First-principles data

HfZr2Ga3Al6 in Fmmm | GGA-PBEsol | volume: 17 Å³/atom
Mo2PtS8Sn in P-6m2, no. 187 | BEEF-vdW (remark: doubtful: it relaxed to a cell whose proportions differ from the given one's by over 8%) | density of states within about 0.4 eV of the Fermi level: 0.265 states/eV per atom
AgGa2Pt2 in P-3m1, no. 164 | r²SCAN | lowest optical phonon at the zone centre (negative if imaginary): 69.56 cm⁻¹
AgAuInZn in F-43m, no. 216 | PET-OMAD-S (machine-learned potential) | volume: 17 Å³/atom
HfPdPtZn in I-4m2, no. 119 | PET-OMat-S (machine-learned potential) | energy of formation: -0.8 eV/atom
Mg3Se5Zn2 in I-4m2, no. 119, ε_[110] = +2%, uniaxial | GGA-PBEsol (remark: without LO-TO splitting) | top optical phonon: 335 cm-1
LaO3Tl in P6_3/mmc, no. 194 | AM05 | volume: 16 Å³/atom
Al4BiNP2 in P-4m2, no. 115 | GGA-PBEsol | computed band gap: 0.0 eV
CuInPd2 in I4/mmm, no. 139 | PET-OMat-S (machine-learned potential) | shear modulus (Hill average): 46.27 GPa | Young's modulus (Hill average): 124.6 GPa | elastic constant C11: 180.6 GPa | elastic constant C12: 102.6 GPa | elastic constant C13: 120.2 GPa | elastic constant C33: 171.5 GPa
AlB2-type B2Sc in P6/mmm, no. 191 | GGA-PBEsol | resistivity from phonons at 300 K (in the basal plane): 7.255 μΩ cm | resistivity from phonons at 300 K (along c): 8.375 μΩ cm | electron-phonon coupling constant λ: 0.296 | electrons' mean free path at 300 K: 14.20 nm; vs measured: resistivity 15 μΩ cm (295 K)
rock-salt LaS | HSE | density of states within about 0.4 eV of the Fermi level: 0.448 states/eV per atom | highest zone-centre vibration of the computed cell: 264.4 cm⁻¹
Ag2CdTe4Ti in I-42m, no. 121 | GGA-PBEsol | energy of formation: -0.2 eV/atom
Mg3O4V in Cmmm, no. 65 | r²SCAN+SOC (remark: not the ground state) | largest spin moment on one atom: 2.624 μB | largest orbital moment on one atom, in size: 0.024 μB
Cu2MgSiS4 in I-42m | AK13 | computed band gap: 2.9 eV; vs measured: Cu2MgSiS4 (Pmn21): band gap 3.2 eV (powder, UV/Vis/NIR diffuse reflectance)
Al3GaNP3 in Pmm2, no. 25 | PET-OMAD-S (machine-learned potential) | elastic Debye temperature: 512.7 K
BeTe in P4_2/mnm, no. 136 | MS1 | computed band gap: 2.3 eV; vs measured: BeTe (F-43m): band gap 2.8 eV (indirect)
HgMoO4 in C2/c, +2.4% biaxial strain in the (100) plane, other dimensions held | GGA-PBEsol (remark: without LO-TO splitting) | top optical phonon: 915 cm-1
Cr2F6Sr in P-31m, no. 162 | PET-OMat-S (machine-learned potential) | volume: 16 Å³/atom
Al6As3PSb2 in P-4m2, no. 115 | r²SCAN | energy of formation: -0.5 eV/atom
Au2CsK2RbSb2 in Pm, no. 6, (001)-plane biaxial strain: -1% | r²SCAN (remark: without LO-TO splitting) | top optical phonon: 176 cm-1
Ag4ScTi3 in I4mm, no. 107 | GGA-PBEsol | lowest optical phonon at the zone centre (negative if imaginary): 69.85 cm⁻¹
As3BiS2Te4 in R3m, no. 160, in the unit cell of BiSb3S2Te4 | HISS | computed smallest direct gap: 0.719 eV
H2K2S in C2/c, no. 15 | PET-MAD-S 1.6 (machine-learned potential) | volume: 21 Å³/atom
Al2MgO6Ti in R3, no. 146, ε_[0001] = -1.2%, uniaxial | MACE-MPA-0 (machine-learned potential) | energy relative to the unstrained cell: 1.197 meV/atom | uniaxial stress, positive in tension: -3.322 GPa